Formula  Symmetry  Method  Remark  Formation enthalpy [eV atom⁻¹]  observed
tetragonal Cs₂AgF₄  -  PET-MAD-S 1.6 (machine-learned potential)  -  -2.3  -
Ag₃Hg₂In₃Te₂Se₆  P1, No. 1  DFT (PBEsol)  -  -0.3  -
SiS₂ (silicon disulfide)  Pna2₁, No. 33  DFT (LDA)  doubtful: it includes the strain energy of another functional's geometry  -0.7  SiS2 (Ibam): formation enthalpy = -250 kJ/mol (298 K, thermochemical tables)
Ga3AlP2SbAs  P1  hybrid DFT (HSE06)  -  -0.4  -
MgPb₃SnS₅  R3m, No. 160  BLYP  doubtful: it includes the strain energy of another functional's geometry  -0.7  -
MgIrO₄  P2₁/c, No. 14  MACE-MPA-0 (machine-learned potential)  -  -1.5  -
YNi₂Sb₂  P4/nmm, No. 129  hybrid DFT (HSE06)  doubtful: it includes the strain energy of another functional's geometry  -0.7  -
ordered ZrI₂.₅Cl₀.₅  Amm2, No. 38  PET-OMat-S+D3(BJ) (machine-learned potential)  -  -1.4  -